DFT results

LAK gives Sc3AlN4 in R-3m (-1.5% uniaxial strain along [11-20]) a calculated direct gap E_g,dir of 2.027 eV.

GW (G₀W₀@PBE) gives the yttrium scandium aluminum nitride YScAlN₃ in No. 156 (+1% biaxial strain in the (0001) plane) a calculated direct gap E_g,dir of 2.347 eV.

HSE06@PBE gives CsKF2 in P4/mmm (on the lattice of CsRbF2) a calculated direct gap E_g,dir of 6.943 eV.

DFT-PBEsol predicts that TiGeO₄ in No. 65 has a calculated direct gap E_g,dir of 1.265 eV.

PBE+D3(BJ) predicts that gamma-TeO₂ (+0.75% biaxial strain in the (001) plane) has a calculated direct gap E_g,dir of 3.122 eV. Experiment gives unstrained TeO2 (alpha-TeO2 (paratellurite), P41212) a smallest direct gap of 3.79 eV (powder, diffuse reflectance spectroscopy).

HSEsol predicts that the yttrium scandium gallium nitride YSc₂GaN₄ in No. 119 has a calculated direct gap E_g,dir of 1.651 eV.

AM05 gives delta-CsPbI₃ a calculated direct gap E_g,dir of 2.502 eV.

LAK gives InGa₂BN₄ in No. 8 (at 20 GPa) a calculated direct gap E_g,dir of 1.874 eV.